{"formula": "Nb₆Fe₇", "sg": "No. 166", "case": "Hf_Nb (8-fold site), x_Hf = 4.17%", "xc": "GGA-PBEsol", "a [angstrom]": 4.806, "unit-cell edge length c [angstrom]": 26.40, "mean distance between the dopant and its 8 nearest neighbours [angstrom]": 2.692, "change in average atomic volume [%]": 0.356}
{"formula": "AgIn₃P₂Te₂", "sg": "No. 115", "case": "Ge_P, x_Ge = 12.5%", "xc": "HSE", "remark": "doubtful: differences from other cells or methods may come from unequal k-meshes, smearings or other settings", "calculated widest gap in the density of states around EF [eV]": 0.627}
{"formula": "YbNi₂Si₂", "sg": "No. 139", "case": "(100) facet, film thickness 5.8 Å", "xc": "r²SCAN", "remark": "doubtful", "DOS within ~0.2 eV of EF [states/eV per atom]": 1.483}
{"formula": "SrCu₂Al₃", "sg": "No. 63", "case": "Cu_Al[0] (8-fold site), simulation box of 24 atoms", "xc": "HISS", "DOS within ~0.4 eV of EF [states/eV per atom]": 0.258}
{"formula": "Zr7As4", "sg": "P-1", "case": "P substituting for As (site 4 of 4), 1 in 16", "xc": "MACE-MPA-0 (machine-learned potential)", "substitutional energy [eV]": -0.40}
{"formula": "PtBiSb", "sg": "No. 198", "case": "(001) facet, film thickness 13.2 Å", "xc": "DFT-LDA", "work function φ [eV]": 4.61}
{"formula": "Sc₂CuS", "sg": "No. 63", "xc": "optB88-vdW", "calculated electronic band gap [eV]": 0.00}
{"formula": "triclinic iridium ditelluride", "xc": "HSE", "remark": "doubtful: it includes the strain energy of another functional's geometry", "E_f [eV per atom]": -0.40}
{"formula": "potassium tantalate (KTaO₃)", "sg": "No. 221", "case": "Cl_O, substitution level 1/24", "xc": "r²SCAN", "calculated widest gap in the density of states around EF [eV]": 2.729, "calculated occupied-unoccupied gap [eV]": 0.000, "lab value": "undoped KTaO3 (Pm-3m): band gap 3.6 eV (powder, diffuse reflectance absorption spectroscopy)"}
{"formula": "TaWGe", "sg": "No. 157", "case": "Mo_Ta, substitution level 1/9", "xc": "r2SCAN+SOC", "remark": "doubtful: it includes the strain energy of another functional's geometry", "substitutional energy [eV]": 0.98}
{"formula": "MgLaZn2In", "sg": "I-4m2", "case": "(100) surface, 6.6 Å film", "xc": "HSE", "work function φ [eV]": 3.63}
{"formula": "Ca₂PtO₄", "sg": "No. 55", "case": "F_O (next to 2 Pt), substitution level 1/16", "xc": "DFT-LDA", "remark": "doubtful", "calculated widest gap in the density of states around EF [eV]": 0.500}
{"formula": "BaCaCuO3", "sg": "C2/m", "case": "(100) surface, 18.6 Å film", "xc": "r²SCAN", "mean nearest-neighbor separation [angstrom]": 2.122, "z_max − z_min of the slab's atomic positions [angstrom]": 16.42, "shortest interatomic distance [angstrom]": 1.911}
{"formula": "Pt2SnBi", "sg": "Pmmn", "case": "(001) surface, 14.8 Å film", "xc": "r²SCAN", "surface energy σ [J/m^2]": 0.54}
{"formula": "AuCu2GeTe4", "sg": "I-42m", "case": "Br substituting for Te, 1 in 16", "xc": "r²SCAN", "DOS within ~0.4 eV of EF [states/eV per atom]": 0.369}
{"formula": "Ir₃PtGa₄", "sg": "No. 123", "case": "(110) facet, film thickness 4.1 Å", "xc": "HSE", "calculated electronic band gap [eV]": 0.00}